At the r2SCAN meta-GGA level, CoSbTe (space group Pca21) shows a V/N of 20.4 Å^3/atom. At the optB88-vdW level, PtSn3S8 (space group P-3m1) shows a V/N of 22.2 Å^3/atom. In the lab, AgNbO3 (Pbcm) shows a volume of 12.15 Å³/atom (292 K, diffraction). According to LAK, silver metaniobate (AgNbO3) (space group R3c) has a V/N of 12.8 Å^3/atom. According to HSE06 hybrid DFT, Sc2Pt2BiSb (space group F-43m) has a V/N of 21.9 Å^3/atom. According to HSE06 hybrid DFT, Ba2Te7O16 (space group P1) has a V/N of 19.5 Å^3/atom. According to r2SCAN meta-GGA, TiWO2 (space group Pmn21) has a V/N of 12.1 Å^3/atom. According to r2SCAN+rVV10, Ag2Au2Sn (space group R-3m) has a V/N of 18.6 Å^3/atom. According to r2SCAN meta-GGA, ScZrPt2SnBi (space group P-4m2) has a V/N of 22.2 Å^3/atom. As measured, KLuW2O8 (C2/c) has a volume of 12.85 Å³/atom (293 K, diffraction). According to r2SCAN meta-GGA, potassium lutetium double tungstate (KLuW2O8) (space group P-3m1) has a V/N of 18.4 Å^3/atom. At the r2SCAN meta-GGA level, TaMo3 (space group Imma) shows a V/N of 16.1 Å^3/atom. At the r2SCAN meta-GGA level, Li6Zn2Ta5Sb5O30 (space group P1) shows a V/N of 11.0 Å^3/atom. At the r2SCAN meta-GGA level, Ag4Zn (space group I4/m) shows a V/N of 16.6 Å^3/atom.